Computed values

Q: What does PBE0+D3(BJ) give for the (11-20) face of trigonal HgZnO₂ (space group P3m1) (slab thickness = 3.4 Å)?
A: The ionisation energy is 7.38 eV.

Q: What does DFT (LDA) give for a free-standing 2D crystal of trigonal Ga₂TeSe (space group P-3m1) (1 layer thick) (remark: doubtful)?
A: The ionisation energy is 5.54 eV.

Task: estimate the DFT-r2SCAN result for the (100) surface of rutile-type ZrO2 (space group P42/mnm) (12.3 Å film).
Answer: ionisation energy 7.90 eV

Task: estimate the rSCAN result for the (11-20) face of rhombohedral GaAlAsSb (space group R3m) (slab thickness = 8.4 Å).
Answer: ionisation energy 5.18 eV

Q: What does MS2 give for a sheet of GaSe (space group P-6m2) (2 layers)?
A: The ionisation energy is 5.67 eV.
As measured, GaSe (P-6m2) has an ionisation energy of 5.4 eV (ultraviolet photoemission in ultrahigh vacuum).

Q: What does WC give for the (11-20) surface of rhombohedral Al4C3 (space group R-3m) (6.7 Å film)?
A: The ionisation energy is 4.72 eV.

Task: estimate the PBE+D3(BJ) result for the (110) face of cubic CsKO (space group F-43m) (slab thickness = 4.7 Å).
Answer: ionisation energy 2.25 eV

Q: What does DFT-r2SCAN give for the (100) face of orthorhombic HZO (space group Pmmn) (slab thickness = 7.1 Å)?
A: The ionisation energy is 5.95 eV.

Task: estimate the r²SCAN+rVV10 result for the (100) face of alpha-cristobalite silica (space group P4₁2₁2) (slab thickness = 7.5 Å).
Answer: ionisation energy 8.12 eV
In the lab, SiO2 (amorphous) shows an ionisation energy of 9.4 eV.

Task: estimate the rSCAN result for a sheet of BN (space group Fmm2) (3 layers).
Answer: ionisation energy 5.99 eV

Task: estimate the r²SCAN+rVV10 result for a free-standing 2D crystal of paraguanajuatite (bismuth selenide) (3 monolayers).
Answer: ionisation energy 5.68 eV

Q: What does DFT-PBEsol give for the (001) face of tetragonal bismuth oxide (space group P-42₁c) (slab thickness = 8.3 Å)?
A: The ionisation energy is 6.29 eV.

Q: What does LAK give for a neutral Te vacancy (site 5 of 6) in a sheet of BiSb3Te6 (20-atom cell) (remark: doubtful)?
A: The ionisation energy is 4.72 eV.

Q: What does DFT (LDA) give for a free-standing 2D crystal of hexagonal WSeTe (space group P6₃mc) (3 monolayers) (remark: doubtful)?
A: The ionisation energy is 5.55 eV.

Task: estimate the PW91 result for the (11-20) face of rhombohedral CdZnS₂ (space group R3m) (slab thickness = 3.9 Å).
Answer: ionisation energy 6.06 eV

Q: What does r²SCAN+rVV10 give for a free-standing 2D crystal of triclinic MoTe₄Br (space group P-1) (1 layer thick)?
A: The ionisation energy is 5.31 eV.